DFT results

- trigonal ordered Ge0.5Si0.5O2 (P3_121, trigonal), copper at an interstitial site: the study of a defect (r²SCAN, against HSE06's band edges) defect formation enthalpy at mid-gap EF under the growth conditions most favourable to the defect 1.32 eV, interstitial formation energy at mid-gap (elemental reference) 1.32 eV
- Zn2SiO4 phase II: r²SCANh calculated band gap Eg 4.40 eV [experiment: Zn2SiO4 (willemite, R-3): band gap = 5.4 eV]
- tetragonal ordered Hg0.4Cd0.4Zn0.2Te (I-4m2, tetragonal): the study of doping limits (r²SCAN, against HSE06's band edges) E_CBM − E_pin for n-type doping -0.27 eV, EF − EV at the p-type doping limit -0.22 eV
- orthorhombic V2O5 (Pnma, orthorhombic), selenium on the vanadium site: the study of a defect in HSE06 (with r²SCAN+rVV10's lattice and size correction) acceptor transition level of the defect above the valence band maximum (HSE06) 2.62 eV, HSE06-calculated depth ΔE of the deepest defect level from the closer of Ec and Ev 1.07 eV
- rhombohedral Ta2VC2 (R-3m, rhombohedral): r2SCAN bulk modulus B0 271 GPa
- AgCdGaTe3 (I-42d), (105) surface: r2SCAN (remark: perhaps lowered by a distortion) surface energy 0.30 J m⁻²
- orthorhombic Zr3IrS (Cmcm, orthorhombic): r2SCAN ρ_calc 8.37 g cm⁻³, energy relative to the most stable decomposition products 10 meV/atom, cohesive energy per atom 6.62 eV per atom, N(EF) 0.39 per eV per atom
- orthorhombic La5RuPb2(010) slab (Pbam, orthorhombic): r²SCAN+rVV10 surface energy 0.99 J m⁻²
- ilmenite LiNbO3: derived from HSE06, and from the study of self-trapping (r²SCAN, with the carrier's self-interaction removed), with any spin-orbit correction calculated band gap (including any spin-orbit correction) minus the self-trapped electron level depth 3.51 eV
- monoclinic Sr2CaWO6 (P2_1/c, monoclinic): r²SCAN+U, scaled to measurement Eem(Mn²⁺) from r²SCAN+U 1.86 eV
- cubic perovskite SrSiO3: HSE06 with spin-orbit coupling where it matters, at 300 K n-type DOS effective mass md* at the HSE06 level 0.34 m_e
- orthorhombic Cs2MnO4 (Pnma, orthorhombic): r²SCAN+U V/N 21.1 Å^3/atom [experiment: volume = 20.99 Å³/atom (diffraction)]
- hexagonal CaNi5(21-30) slab (P6/mmm, hexagonal), spin-unpolarized: r2SCAN surface energy 1.95 J m⁻²
- orthorhombic Y5Ni2Te2(041) slab (Cmcm, orthorhombic), spin-unpolarized: r2SCAN work function φ 2.81 eV
- Cu2MoO4 (P-1): DD-r²SCANH with spin-orbit coupling DD-r²SCANH Eg(min. direct) − Eg(fundamental) 0.04 eV
- TiS3 (P21/m): QSGW calculated band gap Eg 1.23 eV [experiment: optical gap = 1.07 eV (at an unstated temperature, from the photocurrent's spectrum, on interconnected ribbons)]